First-principles data

We ran PBEsol on rhombohedral AlZnPSe in R3m, rhombohedral and found that its calculated bandgap energy is 1.98 eV.
When tetragonal Y2PN2 in I4/mmm, tetragonal is calculated with LDA (remark: without LO-TO splitting), the highest optical phonon frequency at Γ is 542 cm⁻¹.
When orthorhombic titanium rhenium silicide Ti3Re4Si in Pmmm, orthorhombic is calculated with LDA (remark: doubtful: it includes the strain energy of another functional's geometry), the formation energy from the elements is -0.39 eV atom⁻¹.
We ran PET-OMat-S (machine-learned potential) on monoclinic Au-Ag-Sn compound AuAg2Sn4 in C2/m, monoclinic ((001) biaxial strain, ε_∥ = +3%, ε_⊥ = 0) and found that its energy difference ΔE with respect to the unstrained lattice is 14.94 meV/atom and its mean in-plane stress σ_∥ (positive = tensile) is 3.088 GPa.
We ran WC on Fe7Ni in Cmmm and found that its electronic DOS in a window of about ±0.2 eV centered on the Fermi energy is 1.011 states/eV per atom, its spin polarization around the Fermi energy is 20.49 % and its maximum local spin moment is 2.326 μB.
When tetragonal Hg2GeS4 in I-42m, tetragonal is calculated with HSE06, the calculated bandgap energy is 2.08 eV.
When orthorhombic Hf3SiO in Cmcm, orthorhombic is calculated with LDA (remark: doubtful: it includes the strain energy of another functional's geometry), the formation energy from the elements is -1.67 eV atom⁻¹.
We ran PBEsol on tetragonal Ru-Cu-Al compound Ru2CuAl4 in I4/mmm, tetragonal and found that its bulk modulus B is 140 GPa.
We ran LDA on Ti3TaCd2C2 in P3m1 and found that its electronic DOS in a window of about ±0.2 eV centered on the Fermi energy is 0.652 states/eV per atom.
We ran r²SCAN on tetragonal Fe-Ga compound Fe5Ga in P4/mmm, tetragonal (lattice fixed to that of Fe5Si) and found that its average nearest-neighbor distance is 2.459 Å and its average Ga-site bond length (8 nearest neighbors) is 2.488 Å.
When trigonal Hg3MgSe3Te in P3m1, trigonal is calculated with PET-OMAD-S+D3(BJ) (machine-learned potential), the formation energy from the elements is -0.35 eV atom⁻¹.
When trigonal zinc nickel bromide ZnNi2Br6 in P-31m, trigonal (lattice fixed to that of CdNi2Br6) is calculated with rVV10, the net magnetization is 0.44 μB/atom.
When tetragonal yttrium manganese osmium silicide Y2Mn3OsSi4 in P-4m2, tetragonal is calculated with PBEsol+DMFT, the calculated bandgap energy is 0.00 eV.
We ran LAK on monoclinic hafnium zirconium oxide HfZrO6 in Pm, monoclinic and found that its calculated E_g^dir is 4.270 eV.
We ran r2SCAN+D3(BJ) on monoclinic antimony(V) chloride (SbCl5) in P2_1/c, monoclinic (under an applied pressure of 4 GPa) and found that its d_max from Cl to its first coordination shell is 2.581 Å and its (V − V_0)/V_0 is -16.59 %.
We ran HSE06 on chalcopyrite CuGaS2 in I-42d and found that its mean atomic volume is 18.9 Å^3/atom. Measurements on it find a volume of 18.75 Å³/atom (diffraction).